Simulation summary

revPBE run on half-Heusler DyNiSb finished: formation energy = -0.88 eV per atom
vdW-DF-cx run on CeRhAs (space group Pnma) finished: shear modulus (isotropic average) = 34.7 GPa, aggregate Young's modulus = 93.2 GPa, isotropic Poisson's ratio = 0.344, elastic modulus C11 = 75.3 GPa, elastic modulus C12 = 75.2 GPa, elastic modulus C13 = 96.9 GPa
LAK run on fcc Cs finished: V/N = 118.3 Å³ per atom [observed: Cs (Im-3m): volume = 111.66 Å³/atom (78 K, diffraction)]
rev-vdW-DF2 run on alpha-WB (space group I41/amd) finished: shear modulus (isotropic average) = 203 GPa, aggregate Young's modulus = 511 GPa, isotropic Poisson's ratio = 0.257, elastic modulus C11 = 564 GPa, elastic modulus C12 = 243 GPa, elastic modulus C13 = 238 GPa [observed: WB (β, orthorhombic Bf CrB-type, Cmcm): Young's modulus = 608 GPa]